Computed values

| formula | space group | system | method | result | observed |
|---|---|---|---|---|---|
| Y2AuAg3 | P4mm | - | DFT-r2SCAN | lattice constant a 3.725 Å; lattice constant c 9.134 Å | - |
| ErTl | Pm-3m | - | DFT-PBEsol | lattice constant a 3.765 Å | a = 3.715 Å (CsCl type, 298 K) |
| In3Al2NP4 | Cm | iron at the aluminum position (Fe_Al) (next to 4 P), 1 in every 6 substituted | DFT-r2SCAN | lattice constant a 6.787 Å; lattice constant b 3.917 Å; lattice constant c 16.16 Å; mean distance from the doped site to its 4 nearest neighbours 2.346 Å; change in volume per atom -0.263 % | - |
| intermetallic TaNi5 | C2/m | - | DFT-r2SCAN | lattice constant a 8.066 Å; lattice constant b 3.540 Å; lattice constant c 5.104 Å; density 11.43 g/cm³; mean distance to the nearest neighbour 2.489 Å; β of the conventional cell 109.0 ° | - |
| rhodium bismuth selenide RhBiSe | P213 | - | DFT-r2SCAN | lattice constant a 6.340 Å | a = 6.283 Å |
| sodium silver thallium fluoride NaAgTl2F6 | R3 | cadmium at the thallium position (Cd_Tl) (6-fold site), 1 in every 6 substituted | DFT-HSE06 | lattice constant a 6.184 Å; lattice constant c 16.06 Å; mean distance from the doped site to its 6 nearest neighbours 2.275 Å; change in volume per atom -1.911 % | - |
| post-titanite CaGe2O5 | - | - | DFT-r2SCAN | lattice constant a 7.323 Å; lattice constant b 8.316 Å; lattice constant c 5.734 Å; density 5.046 g/cm³; mean distance to the nearest neighbour 1.912 Å; mean distance from Ca to its 8 nearest neighbours 2.429 Å | a = 7.306, b = 8.268, c = 5.714 Å (single crystal, 298 K, single-crystal X-ray diffraction, on the paper's own axes); CaGe2O5 (phase not stated): density 4.86 g/cm³ |
| ordered GaSe0.75S0.25 | C2/m | - | r²SCAN+D3(BJ) | lattice constant a 32.60 Å; lattice constant b 3.711 Å; lattice constant c 6.422 Å | - |